| Formula | Space group | experiment | Functional | Remark | Result |
|---|---|---|---|---|---|
| calcium fluoride hydride | P4/nmm | - | r2SCAN | - | D_calc 2.49 g/cm^3; energy relative to competing phases 16 meV per atom; E_coh 4.21 eV atom⁻¹ |
| Y4N2S3 | C2/m | - | r2SCAN | - | volume per atom 21 A^3/atom |
| RuCu2AlSi | I4mm | - | r2SCAN | - | calculated band gap Eg 0.0 eV |
| TiSiS | P4/nmm | - | linear response in PBEsol | - | electron-phonon coupling constant λ 0.14 |
| SrCdBiH | P3m1 | - | HSE06 | - | calculated smallest valence-to-conduction band separation at the same k-point 1.01 eV |
| GeCN2 | P2/c | - | r2SCAN with independent particles and HSE06's gap, at long wavelengths | - | static birefringence Δn (IPA) 0.828; index of refraction n(λ → ∞) at the independent-particle level 2.10 |
| Cd2B5O9At·H2O | P1 | - | r2SCAN | - | calculated band gap Eg 2.8 eV |
| cadmium dichloride | R-3m | band gap = 6.4 eV (single crystal, near-normal-incidence reflectance) | HSE06 | - | calculated band gap Eg 4.9 eV |
| GaTeBr | P3m1 | - | HSE06 | - | calculated smallest valence-to-conduction band separation at the same k-point 2.55 eV |
| NiPt4InP | P4/mmm | - | r2SCAN | - | D_calc 15.43 g/cm^3; E_coh 5.19 eV atom⁻¹; electronic density of states at the Fermi level N(EF) 0.175 per eV per atom |
| Al2CTe | I-42d | - | r2SCAN | - | electron band mass 0.31 m0 |
| LiBaCl3 | Cmcm | - | r2SCAN | without LO-TO splitting | highest-frequency Γ mode without LO–TO splitting 341 1/cm |